DFT results

Zn$_{4}$Ge$_{4}$SiAs$_{7}$ in P1, two solute atoms near each other by PBEsol (remark: doubtful) => pair interaction energy E$_{int}$ (negative values indicate attraction) -0.057 eV
In$_{2}$GaAl$_{3}$As$_{6}$ in P3m1, point defect Ge$_{\mathrm{In}}$ (site 2 of 2), 1 out of 8 by PBEsol (remark: doubtful: the moment doesn't fit the electron count, so bands are partly filled on this k-mesh) => net μ$_{spin}$ per cell 0.553 μ_B, maximum atom-resolved spin moment 0.068 μ_B
MgNb$_{2}$S$_{4}$ in Pnnm by HSE06 => theoretical smallest direct gap 1.420 eV
NbVF$_{6}$ in Fm$\bar{3}$m, neutral point defect Va$_{\mathrm{Nb}}$, periodic cell with 32 atoms by r2SCAN (remark: not the ground state) => net μ$_{spin}$ per cell 11 μ_B, maximum atom-resolved spin moment 2.288 μ_B
Y2PdAs2 in P63mc, (10-10) surface, 14.7 Å film by r2SCAN => surface formation energy 1.55 J m-2
Sc4FeGa in C2/c by PBEsol => electronic density of states near the Fermi level (within about 0.4 eV) 1.004 states/eV per atom
Mg3Rh2PdIn3 in P-62m, neutral Mg-on-In antisite, 27-atom cell by SCAN+rVV10 => electronic density of states near the Fermi level (within about 0.4 eV) 0.423 states/eV per atom
Ba2Pd4SbBi3 in C222 by r2SCAN => unit-cell parameter a 6.919 Å, unit-cell edge length b 6.937 Å, c lattice constant 10.87 Å
NbAu$_{2}$Zn$_{3}$ in P4/mmm by PBEsol => volume per atom 15.4 A^3/atom
ordered Ga$_{0.75}$Al$_{0.25}$N in I$\bar{4}$2m, neutral point defect v$_{\mathrm{Ga}}$ (site 2 of 2), periodic cell with 32 atoms by HSE06 => theoretical largest energy gap near the Fermi level 1.776 eV, theoretical energy gap between occupied and unoccupied states 0.000 eV [measured: Ga0.75Al0.25N (alloy, P63mc): band gap 3.95 eV (film, 106 nm, 300 K, spectroscopic ellipsometry)]
Mg$_{4}$Pt$_{2}$Ga$_{3}$ in C2/m, (110)-oriented surface, film 8.1 angstroms in thickness by HSE06 => electron work function 3.67 eV
Ag$_{3}$Hg$_{2}$In$_{3}$Te$_{8}$ in P$\bar{4}$ by r2SCAN => unit-cell parameter a 6.531 Å, c lattice constant 12.91 Å, density 6.301 g/cm³, avg. NN distance r$_{NN}$ 2.805 Å, mean Te–neighbor distance (4 nearest neighbors) 2.818 Å